{"compound": "CO2", "space_group": "P42/mnm", "method": "MS2", "remark": "doubtful: it includes the strain energy of another functional's geometry", "enthalpy of formation [eV atom⁻¹]": 0.2}
{"compound": "TaNbP2", "space_group": "Pmm2", "method": "SCAN", "volume per atom [Å3/atom]": 16}
{"compound": "ScInSe2Te", "space_group": "R3m, #160", "method": "PET-OMat-S+D3(BJ) (machine-learned potential)", "remark": "without LO-TO splitting", "ω_max(Γ) [cm-1]": 246}
{"compound": "Al3B5N8", "space_group": "Pm, #6", "system": "at 1 GPa", "method": "r2SCAN", "calculated smallest direct gap [eV]": 2.485}
{"compound": "CaSrZr2O6", "space_group": "Cmmm, #65", "method": "SCAN", "me* [m_0]": 0.56}
{"compound": "ordered Cd0.25Zn0.75Se", "space_group": "P-43m, #215", "system": "on the lattice of CdZn3S4", "method": "LDA", "calculated smallest direct gap [eV]": 1.372, "experimental value": "Cd0.25Zn0.75Se (alloy, F-43m): band gap 2.46 eV (film, 15 K, photoluminescence)"}
{"compound": "TiGaSb", "space_group": "Fdd2, #43", "system": "+2.4% biaxial strain in the (010) plane", "method": "LDA", "volume per atom [Å3/atom]": 18}
{"compound": "GeWO5", "space_group": "I4mm, #107", "system": "on the lattice of SnWO5", "method": "PBE", "mean distance to the closest neighbouring atom [Å]": 1.910, "average nearest-neighbor distance at the 5-coordinate Ge site [Å]": 1.949}
{"compound": "CuGaCd", "space_group": "Pmmm, #47", "system": "-2.25% biaxial strain in the (001) plane, other dimensions held", "method": "PET-MAD-S 1.6 (machine-learned potential)", "strain energy per atom [meV atom⁻¹]": 13.07, "mean in-plane stress (negative in compression) [GPa]": -5.526}
{"compound": "Na4Fe3ZnF12", "space_group": "Im-3m", "method": "PBE+U", "max. atomic spin moment ms [Bohr magnetons]": 3.790}
{"compound": "In2AlN2As", "space_group": "Pm, #6", "system": "+1.6% biaxial strain in the (010) plane", "method": "PBEsol", "d_max from N to its first coordination shell [Å]": 2.524, "εzz (z normal to the (010) plane) [%]": -1.656}
{"compound": "VW2TaO8", "space_group": "Cmm2", "method": "PBEsol", "electronic density of states near the Fermi level (within about 0.4 eV) [states/eV per atom]": 0.409}
{"compound": "CdI2-type stannic selenide", "system": "-0.75% uniaxial strain along [1-100]", "method": "PET-OMat-S+D3(BJ) (machine-learned potential)", "volume per atom [Å3/atom]": 26, "experimental value": "unstrained SnSe2 (P-3m1): volume 25.73 Å³/atom (diffraction)"}
{"compound": "ordered Li0.25Na1.75O", "space_group": "C2/m, #12", "method": "MACE-MPA-0 (machine-learned potential)", "lowest optical-branch frequency at the BZ center (negative for an imaginary mode) [cm-1]": -115.3}
{"compound": "ZrTa5C6", "space_group": "P-3m1, #164", "system": "-2% biaxial strain in the (0001) plane", "method": "r2SCAN", "calculated E_gap [eV]": 0.0}
{"compound": "Cu3TeS3Cl", "space_group": "R3m, #160", "system": "-2.4% biaxial strain in the (10-10) plane", "method": "PBE", "remark": "doubtful", "shortest Cl nearest-neighbour distance [Å]": 2.442}
{"compound": "La2CoAlO6", "space_group": "P4/mmm, #123", "method": "PBE", "remark": "doubtful: the k-mesh, or the interpolation on it, may be too coarse", "spin polarization around the Fermi energy [%]": -30.30, "max. atomic spin moment ms [Bohr magnetons]": 0.201}
{"compound": "Ge2In2STe4", "space_group": "Cm, #8", "method": "r2SCAN", "shortest S nearest-neighbour distance [Å]": 2.558, "d_max from S to its first coordination shell [Å]": 3.358}
{"compound": "calcium subnitride", "space_group": "R-3m, #166", "method": "optB88-vdW", "volume per atom [Å3/atom]": 23, "experimental value": "volume 24.02 Å³/atom (298 K, diffraction)"}
{"compound": "VSe2", "space_group": "R3m", "method": "PBE+D3(BJ)", "electronic density of states near the Fermi level (within about 0.2 eV) [states/eV per atom]": 0.442, "mean carrier speed at the Fermi energy [10⁵ m/s]": 2.232, "spin polarization around the Fermi energy [%]": -40.31, "max. atomic spin moment ms [Bohr magnetons]": 0.818, "Drude plasma energy ħω_p averaged over directions [eV]": 2.055, "ωp (basal plane) [eV]": 2.263}
{"compound": "GeBi2Te4", "system": "freestanding sheet, +0.8% uniaxial strain in its plane, at right angles to a shortest lattice vector", "method": "PW91", "VBM depth below vacuum [eV]": 5.1}
{"compound": "Ag2Si2O5", "space_group": "P2, #3", "method": "LDA", "calculated E_gap [eV]": 1.0}
{"compound": "HfTi2Nb2N5", "space_group": "R3m, #160", "system": "+2% uniaxial strain along [0001]", "method": "MACE-MPA-0 (machine-learned potential)", "strain energy per atom [meV atom⁻¹]": 2.733, "uniaxial stress σ (positive in tension) [GPa]": 4.201}
{"compound": "InAgBr2", "space_group": "R3m, #160", "system": "at 4 GPa", "method": "PBEsol", "length of lattice vector a [Å]": 3.649, "c-axis lattice parameter [Å]": 27.55, "volumetric mass density [g/cm3]": 5.996, "mean distance to the closest neighbouring atom [Å]": 2.645, "shortest Ag nearest-neighbour distance [Å]": 2.496, "d_max from Ag to its first coordination shell [Å]": 2.645}